DFT results

| Formula | Space group | Case | Theory | Remark | Calculated minimum direct band gap [eV] | measured |
|---|---|---|---|---|---|---|
| LBO (LiB3O5) | Pna21 | - | PBE0 | - | 9.08 | band gap 7.75 eV (298 K, direct) |
| calcium zinc oxysulfide (CaZnOS) | #186 | r2SCAN-optimized structure | QSGW | - | 5.30 | optical gap 4.5 eV (the peak of the host exciton's band, not its onset, at 10 K, by luminescence excitation spectroscopy, on a powder) |
| B1 lead(II) selenide | - | based on the r²SCAN-rVV10 crystal structure | DD-r2SCANH | - | 0.80 | smallest direct gap 0.29 eV (rocksalt, 300 K, direct) |
| antimony selenoiodide (SbSeI) | #62 | based on the r²SCAN-rVV10 crystal structure | PBE0 | - | 2.66 | - |
| gadolinium aluminate perovskite | - | - | HSE06+D3 | - | 6.87 | optical gap 7.08 eV (host exciton energy) |
| Li2EuGeS4 | #121 | r2SCAN-optimized structure | HLE17 | - | 2.63 | - |
| olivine-type beryllium aluminum oxide | - | - | BLYP | - | 6.16 | band gap 9.0 eV (single crystal, 300 K, estimate from VUV reflection and luminescence excitation spectra) |
| rhombohedral potassium iodate | - | - | hybrid DFT (HSE06) | - | 3.95 | KIO3 (P1): optical gap 4.02 eV (single crystal, 298 K, optical absorption edge) |
| La3CuGeSe7 | #173 | based on the r²SCAN-rVV10 crystal structure | HSE06 with spin-orbit coupling | - | 2.11 | band gap 2.0 eV (hexagonal, approximate value) |
| CsTa3O6(SeO3)2 | #164 | - | hybrid DFT (HSE06) | - | 4.21 | - |
| rocksalt chromium mononitride | - | r2SCAN-optimized structure | B3LYP | - | 2.13 | - |
| orthorhombic BWO | #29 | r2SCAN-optimized structure | DD-RSH-CAM with spin-orbit coupling | - | 3.91 | - |
| KClO4 | Pnma | - | DFT (PBEsol) | - | 5.83 | band gap 6.0 eV (approximate value) |
| Rb2CuVS4 | Fddd | on the r2SCAN+rVV10 structure | DD-RSH-CAM with spin-orbit coupling | - | 3.75 | - |
| InAlP2 | I-42d | on the r2SCAN structure | HISS | - | 2.63 | Al0.5In0.5P (alloy, F-43m): smallest direct gap 2.61 eV (film, 6e+17 carriers per cm³, p-type cladding layer in laser structure, photoreflectance) |
| LiZnP | F-43m | on the r2SCAN structure | HLE17 | - | 2.21 | - |
| LGSe (LiGaSe2) | #33 | - | r2SCAN0 | - | 4.25 | band gap 3.57 eV |
| tetragonal magnesium hydride | - | r2SCAN-optimized structure | QSGW | - | 8.34 | - |
| chalcopyrite silver aluminium selenide | - | - | hybrid DFT (HSE06) | - | 2.30 | band gap 2.55 eV |
| strontium magnesium fluoride (SrMgF4) | #4 | - | vdW-DF2 | - | 6.47 | - |
| SrHI3O9 | #14 | - | HSEsol | - | 4.62 | - |
| chalcopyrite copper aluminium diselenide | - | - | PBE+D3 | - | 1.04 | band gap 2.5 eV (optical absorption and thermoreflectance) |
| orthorhombic palladium disulfide | #61 | r2SCAN-optimized structure | r2SCANh | - | 1.82 | - |
| rhenium(III) chloride (ReCl3) | #166 | - | DFT (PBE) | it relaxed far from the starting structure | 1.14 | - |